First-principles data

Calculations on copper dichloride (CuCl2) (space group P-3m1) with PBE+D3(BJ) yield a density of states within about 0.2 eV of the Fermi energy of 1.188 states/eV per atom, an average v_F of 1.306 10⁵ m/s, a spin polarisation in the vicinity of the Fermi level of -98.58 %, a maximum atom-resolved spin moment of 0.526 μ_B and an E − E(P4/mmm) of -189.4 meV/atom. Experimentally, CuCl2 (monoclinic layered, C2/m) has an ordered moment of 0.5 μB (for Cu, 2 K, neutron powder diffraction).
Calculations on PdPt3Te4 (palladium platinum telluride) (space group Cm) (+1% biaxial strain in the (010) plane) with LDA yield a density of states within about 0.2 eV of the Fermi energy of 0.518 states/eV per atom, a ΔE vs. the undeformed cell of 1.326 meV/atom and an average of the two in-plane principal stresses (tension taken as positive) of 0.919 GPa.
Calculations on BaMn2Bi2 intermetallic (space group I4/mmm) (on the lattice of BaMn2Sb2) with revTPSS (remark: doubtful) yield a density of states within about 0.2 eV of the Fermi energy of 0.161 states/eV per atom.
Calculations on ordered Ta0.5Nb0.5P (space group P-6m2) (+1.5% biaxial strain in the (0001) plane) with PBEsol (remark: doubtful) yield a density of states within about 0.2 eV of the Fermi energy of 0.197 states/eV per atom.
With revPBE, we obtain for In3NPAs (space group P3m1) a density of states within about 0.2 eV of the Fermi energy of 0.117 states/eV per atom.
Calculations on cubic lanthanum manganese oxide with r²SCAN yield a density of states within about 0.2 eV of the Fermi energy of 0.101 states/eV per atom, a spin polarisation in the vicinity of the Fermi level of 99.95 % and a maximum atom-resolved spin moment of 3.731 μ_B. In the lab, LaMnO3 (perovskite, Pnma) shows an ordered moment of 3.9 μB (for Mn).
Calculations on Ru3HgC (ruthenium mercury carbide) (space group Pm-3m) with PBEsol yield a density of states within about 0.2 eV of the Fermi energy of 1.357 states/eV per atom.
Calculations on CoCuGa3 intermetallic (space group P3m1) (on the lattice of CoCuAl3) with r²SCAN yield a density of states within about 0.2 eV of the Fermi energy of 0.267 states/eV per atom.